DFT results

When pyrite-type MnSe2 is calculated with revPBE+D3 (remark: D3 may have made this false; in its own antiferromagnetic order), the magnetic moment per atom is 0.00 μ_B/atom. In the lab, MnSe2 (P-3m1) shows a saturation moment per atom of 1.3 μB (monolayer, film, approximate, MBE-grown on GaSe-seeded GaAs).
When cubic GdRh in Pm-3m, #221 is calculated with vdW-DF-cx, the magnetic moment per atom is 3.51 μ_B/atom. Measurements on GdRh (phase not stated) find a saturation moment per atom of 3.3 μB (4.2 K).
When FeAl in Pm-3m is calculated with PBE0 (remark: in its own antiferromagnetic order), the magnetic moment per atom is 0.00 μ_B/atom.
We ran PBE+D3 on C14 ScFe2 in P6_3/mmc, #194 and found that its magnetic moment per atom is 0.83 μ_B/atom. When it is measured, the net moment is 0.773 μB/atom (at 4 K, from magnetisation isotherms, on a powder).
When ilmenite NiTiO3 in R-3 is calculated with r2SCANh (remark: in its own antiferromagnetic order), the magnetic moment per atom is 0.00 μ_B/atom. When it is measured, the saturation moment per atom is 0.446 μB (in a saturating field, 1.5 K, pulsed-field magnetisation).
We ran PBE+D3 on α-Li2IrO3 in C2/m (remark: in its own antiferromagnetic order) and found that its magnetic moment per atom is 0.00 μ_B/atom.
We ran rev-vdW-DF2 on theta-Fe4Al13 in C2/m, #12 and found that its magnetic moment per atom is 0.00 μ_B/atom.
We ran r2SCAN+D4 on orthorhombic DyFeO3 in Pnma, #62 (remark: in its own antiferromagnetic order; 4f moments left out) and found that its magnetic moment per atom is 0.00 μ_B/atom.